Calculations on the (11-20) facet of BaLaNO in R3m (5.7 Å film) with TM yield a computed smallest direct gap of 0.714 eV.
With HSE06, we obtain for the (100) facet of MgLaNO in Pca2_1 (14.2 Å film) a computed smallest direct gap of 2.440 eV.
With PBEsol, we obtain for the (11-20) facet of CaCuSb in P6_3/mmc (8.8 Å film) a computed smallest direct gap of 0.758 eV.
With HSE12+SOC, we obtain for the (010) facet of Ba3MgGe2 in Ibam (23.0 Å film) a computed smallest direct gap of 0.684 eV.
With HSE06, we obtain for the (11-20) facet of KBiSSe in R3m (10.4 Å film) a computed smallest direct gap of 2.025 eV.
Calculations on a (100) film of Na4InBr5 (about 14 Å thick ({310} on the underlying cubic axes)) with HSE06 yield a computed smallest direct gap of 2.998 eV.
With SOGGA, we obtain for the (100) surface of SrCuSeF in P4/nmm (8.0 Å film) a computed smallest direct gap of 1.166 eV. Experiment gives SrCuSeF (P4/nmm) an optical gap of 2.8 eV (at an unstated temperature, by optical transmission, on a film).
Calculations on the (110) facet of TiGeO4 in C2/m (10.5 Å film) with PBEsol+U yield a computed smallest direct gap of 2.894 eV.
With HSE06, we obtain for the (010) facet of MgCdSSe in Pm (14.6 Å film) a computed smallest direct gap of 2.999 eV.
Calculations on the (010) facet of Fr2Na3Br5 in C2/m (7.0 Å film) with r2SCAN yield a computed smallest direct gap of 4.081 eV.
Calculations on the (101) facet of FrCdP in P4/nmm (8.0 Å film) with r2SCAN+rVV10 yield a computed smallest direct gap of 0.496 eV.
With HSE06, we obtain for ScAsSe in Pnma a computed smallest direct gap of 1.071 eV.